Computed values

Compound, Symmetry, Case, Method, Remark, Theoretical E_gap [eV], observed
monoclinic In3Cu4ScO8, C2/m, +1.6% equibiaxial strain in (001), DFT-PBE, -, 0.55, -
orthorhombic GaSb, Cmcm, under an applied pressure of 2 GPa, SCAN, -, 0.00, "GaSb (zincblende, F-43m) at ambient pressure: band gap 0.81 eV (4 K)"
cubic LaB6, Pm-3m, under an applied pressure of 10 GPa, DFT-PBEsol, -, 0.00, -
trigonal InB2As3, P3m1, -, DFT-PBEsol, -, 0.00, -
rhombohedral ordered In1.5Al0.5O3, R3, -, BLYP, -, 1.90, -
rhombohedral ZrNbCN, R3m, under an applied pressure of 5 GPa, DFT-PBE, -, 0.00, -
GeTaVS6, -, sheet, DFT-PBE, -, 0.29, -
cubic TiBaO3, Pm-3m, -, HSE03, -, 2.91, "band gap 3.41 eV (thermal gap from high-temperature equilibrium conductivity (above 600 C), conductivity minimum vs PO2)"
trigonal GaIn2P3, P3m1, -, DFT-HSE06, -, 1.07, -
orthorhombic In2Sc2YN5, Imm2, -0.8% equibiaxial strain in (001), DFT-PBE, -, 1.19, -
orthorhombic ReVHf, Imma, "+2% strain along [100], no Poisson relaxation", DFT-PBEsol, -, 0.00, -
orthorhombic TiBaTe2H2, Pmm2, +0.75% equibiaxial strain in (100), HSE03, -, 0.47, -
orthorhombic Pb2Zn3Ag3, Pmm2, -, r2SCAN+SOC, -, 0.00, -
hexagonal CdTe, P6_3mc, -1% uniaxial deformation along [1-100], DFT (LDA), -, 0.67, "CdTe (P63mc): band gap 1.47 eV (film, UV-Vis absorption)"
monoclinic Mo2WS4Se2, Cm, +1.5% uniaxial deformation along [010], GFN1-xTB (tight binding), -, 1.64, -
YAuCu4, F-43m, "+4.5% biaxial strain in the (001) plane, other dimensions held", DFT-PBEsol, -, 0.00, -
orthorhombic NiPtFe2, Pmmm, +3% equibiaxial strain in (001), DFT (LDA), -, 0.00, -
trigonal AgLaOS, P3m1, +1.6% equibiaxial strain in (0001), DFT-r2SCAN, -, 0.44, -
rock-salt TmAs, Fm-3m, -, DFT (LDA), -, 0.00, -
trigonal ordered In0.25Ga0.75Te, P3m1, +2% equibiaxial strain in (0001), r2SCAN+D3(BJ), -, 0.17, -
orthorhombic Ta2Si2CGe3, Cmm2, under an applied pressure of 8 GPa, DFT-r2SCAN, -, 0.00, -
rhombohedral ordered Si1.5Ge1.5N4, R3, -, DFT-PBEsol, -, 2.94, -
trigonal ordered ZnS0.5Se0.5, P3m1, -, PW91, -, 1.45, -
orthorhombic Zr2LaKO6, Pmm2, -, HSE06@PBE, -, 5.33, -
trigonal ordered Cd0.25Zn0.75S, P3m1, -, PW91, -, 1.46, "Cd0.25Zn0.75S (alloy, P63mc): band gap 3.2 eV (film, optical absorption)"
cubic AlLiNa2H6, Fm-3m, +1% uniaxial deformation along [110], DFT-r2SCAN, -, 3.30, -
InPO3, R3m, -0.75% uniaxial strain along [11-20], HSE06@PBE, -, 1.99, -
tetragonal GeSb2Se4, I-4m2, under an applied pressure of 0.5 GPa, HSE03, "doubtful: the step to a band edge, which was taken from another method's bands, may not hold here", 0.00, -
anatase TiO2, I4_1/amd, +3% equibiaxial strain in (001), GW (G₀W₀@PBE), -, 3.28, "unstrained TiO2 (anatase, I41/amd): band gap 3.14 eV (powder, single-beam photoacoustic spectroscopy)"
diamond cubic Si, Fd-3m, -, WC, -, 0.48, "band gap 1.12 eV (diamond cubic, 300 K, absorptance spectroscopy with Tauc analysis)"
rutile SnO2, P42/mnm, -, DFT-HSE06, -, 2.94, band gap 3.5 eV (approximate)
trigonal Bi2Mg2Ca, P-3m1, -, GW (G₀W₀@PBE), -, 1.11, -